With r2SCAN+U, we obtain for CoIrO4 in Cmmm an on-site magnetic moment m_Co of 2.47 μ_B and an on-site magnetic moment m_Ir of -0.35 μ_B. Calculations on Hf3NiAl3Ge2 in P-62m with DFT-r2SCAN yield a Hf-5d N(EF) per eV per Hf atom of 0.77, a Ni-3d N(EF) per eV per Ni atom of 0.44, an Al-3p N(EF) per eV per Al atom of 0.12, a Ge-4s N(EF) per eV per Ge atom of 0.008 and a Ge-4p N(EF) per eV per Ge atom of 0.082. With r2SCAN+rVV10, we obtain for ZrTeS in P3m1 a shear modulus of 20.7 GPa, a modulus of elasticity of 50.9 GPa, a Poisson ratio of 0.23, a density of 5.15 g cm⁻³, a B of 26.8 GPa and a universal anisotropy of 2.8. Calculations on MgMn2Pd3 in P2/m with DFT-r2SCAN yield a Bader partial charge averaged over Mg sites of 1.58 e, a Bader partial charge averaged over Mn sites of 0.77 e and a Bader partial charge averaged over Pd sites of -1.04 e. Calculations on K2La2PaSe6 in C2/m with r2SCAN+rVV10 yield a Bader partial charge averaged over K sites of 0.82 e, a Bader partial charge averaged over La sites of 1.85 e, a Bader partial charge averaged over Pa sites of 2.12 e and a Bader partial charge averaged over Se sites of -1.24 e. Calculations on La6SbS4 in Cmcm with r2SCAN+rVV10 yield an enthalpy of formation of -2.04 eV atom⁻¹. With r2SCAN+rVV10, we obtain for ordered W0.25Mo0.75Se2 in P-6m2 a Vzz at the W nucleus of -17.5 ×10²¹ V/m² and an asymmetry parameter η of the W EFG tensor of 0.00. With r2SCAN+U, we obtain for BaCrUO6 in C2 an enthalpy of formation of -2.88 eV atom⁻¹. Calculations on Ti6FeZn2 in P-62m with DFT-r2SCAN yield an enthalpy of formation of -0.09 eV atom⁻¹. With r2SCAN+rVV10, we obtain for Sb2SiTe4 in R-3m a bulk modulus of 34 GPa. With DFT-r2SCAN, we obtain for Co7NiSi16 in Fm-3m (remark: metallic, and in good metals electrons carry most of the heat) an electronic heat conductivity λe at 300 K by the Wiedemann–Franz–Lorenz law of 79 W/mK, a bulk/shear modulus ratio of 2.41, a speed of sound (longitudinal) of 7.75 km/s, a shear-wave speed cs of 4.00 km/s, an average speed of sound of 4.48 km/s, a Debye temperature (ΘD) of 574 K and a κph,min of 1.6 W/mK. Calculations on Rb2Ag2TiSe4 in C222 with r2SCAN+rVV10 yield a number of 4p electrons per rubidium atom in filled states of 6.0, an occupied Rb 4p band center relative to the valence band maximum of -11.12 eV, a number of 4d electrons per silver atom in filled states of 9.8, an occupied Ag 4d band center relative to the valence band maximum of -3.78 eV, a number of 3d electrons per titanium atom in filled states of 2.8 and an occupied Ti 3d band center relative to the valence band maximum of -2.23 eV. Calculations on fluorite CdF2 in Fm-3m with DFT-r2SCAN yield a r2SCAN Eg w/o SOC of 3.79 eV. Experimentally, CdF2 (Fm-3m) has a band gap of 8.0 eV (approximate value). With r2SCAN+SOC, we obtain for C24H20Cd2Cl2N12O2 in P-1 a magnitude of the valence-band spin splitting of 0.00 meV, a valence-band spin-splitting constant of 0.00 eV Å, a CB spin splitting of 0.00 meV and a k-linear conduction-band spin-splitting coefficient of 0.00 eV Å. Calculations on TlSb(SO4)2 in P-3 with DFT-r2SCAN yield a calculated min. direct gap (incl. SOC) of 4.17 eV. Calculations on AgF in P6_3/mmc with r2SCAN shifted to the HSE06 gap yield an ordinary index no at 589 nm (E ⊥ c) of 1.94 and a c-axis refractive index at 589 nm of 1.88. Experiment gives AgF (Fm-3m) a refractive index of 1.73. Experiment gives AgF (phase not stated) a refractive index of 1.73 (long-wavelength limit, n infinity). Calculations on RhGaAl in I4mm with DFT-r2SCAN yield a number of 4d electrons per rhodium atom in filled states of 8.4, a band center ε_4d − EF of occupied Rh states of -3.07 eV, a number of 4s electrons per gallium atom in filled states of 1.0, a band center ε_4s − EF of occupied Ga states of -7.28 eV, a number of 4p electrons per gallium atom in filled states of 2.2 and a band center ε_4p − EF of occupied Ga states of -4.34 eV. With r2SCAN+rVV10, we obtain for CsFe2Se3 in Cmcm a number of 5p electrons per cesium atom in filled states of 6.0, an occupied Cs 5p band center relative to the valence band maximum of -7.98 eV, a number of 3d electrons per iron atom in filled states of 6.4, an occupied Fe 3d band center relative to the valence band maximum of -3.09 eV, a number of 4p electrons per selenium atom in filled states of 4.8 and an occupied Se 4p band center relative to the valence band maximum of -2.50 eV. Calculations on Rb2PuTa3O12 in R-3m with DFT-r2SCAN yield a net magnetization of 0.00 μB per atom. Calculations on ordered Ba0.5Ca0.5Ga in Cmcm with DFT-r2SCAN yield an ε1 at 633 nm of 7.7 and an absorptive part ε2 of the complex permittivity for 633 nm light of 19. With DFT-r2SCAN, we obtain for Li6CuB4O10 in P-1 a valence-band hole effective mass at an angle of 15° to c of 5.2 m0 and a hole mass along an axis tilted 22° from [1−10] of 13 m0. With DFT-r2SCAN, we obtain for Pa2Os3Si in R-3m a number of 6d electrons per protactinium atom in filled states of 3.0, a band center ε_6d − EF of occupied Pa states of -3.12 eV, a number of 5f electrons per protactinium atom in filled states of 1.7, a band center ε_5f − EF of occupied Pa states of -1.40 eV, a number of 5d electrons per osmium atom in filled states of 6.9 and a band center ε_5d − EF of occupied Os states of -2.69 eV. With DFT-r2SCAN, we obtain for La2NiGe3 in P6/mmm a La-5d N(EF) per eV per La atom of 0.67, a La-4f N(EF) per eV per La atom of 0.062, a Ni-3d N(EF) per eV per Ni atom of 0.41, a Ge-4s N(EF) per eV per Ge atom of 0.006 and a Ge-4p N(EF) per eV per Ge atom of 0.14. Calculations on SiO2 in Pnnm with DFT-r2SCAN yield a number of 3p electrons per silicon atom in filled states of 0.9, an occupied Si 3p band center relative to the valence band maximum of -4.61 eV, a number of 2p electrons per oxygen atom in filled states of 5.2 and an occupied O 2p band center relative to the valence band maximum of -2.73 eV. With DFT-r2SCAN, we obtain for HfGa2Al8 in Immm a Hf-5d N(EF) per eV per Hf atom of 0.71, a Ga-4s N(EF) per eV per Ga atom of 0.086, a Ga-4p N(EF) per eV per Ga atom of 0.40 and an Al-3p N(EF) per eV per Al atom of 0.21. With DFT-r2SCAN, we obtain for CuMnTeS in R3m a shear modulus of 10.7 GPa, a modulus of elasticity of 30.3 GPa, a Poisson ratio of 0.41, a density of 4.99 g cm⁻³, a B of 58.8 GPa and a universal anisotropy of 1.9. With r2SCAN+rVV10, we obtain for CdMoPoO6 in P-42_1m an electron effective mass of 1.50 m0. Calculations on K2TaH7 in C2/c with DFT-r2SCAN yield a mean Bader atomic volume of potassium of 19.5 Å³, a mean Bader atomic volume of tantalum of 11.8 Å³ and a mean Bader atomic volume of hydrogen of 8.9 Å³. With GW (G0W0 from r2SCAN), we obtain for Ag2Ga2Te3Se in C2 a renormalisation factor Z at the valence-band maximum of 0.76 and a Z(CBM) of 0.78. Calculations on Rh2InGa in P4/mmm with DFT-r2SCAN yield a worst-axis ρ0λ of 20.2 ×10⁻¹⁶ Ω m². With r2SCAN+U+rVV10, we obtain for Cs3Ti2Cl9 in P6_3/mmc a me* (DOS) of 23 m0, a NC (300 K) of 2.7e+21 per cm³, an energy separation to the next conduction band of the same spin of 0.00 eV, an effective hole mass of 30 m0, a hole density-of-states effective mass of 18 m0 and a Nv at 300 K of 1.9e+21 per cm³. Calculations on AlTaVO6 in P4_2nm with r2SCAN+U yield a number of 2p electrons per oxygen atom in filled states of 5.0 and an occupied O 2p band center relative to the valence band maximum of -3.39 eV.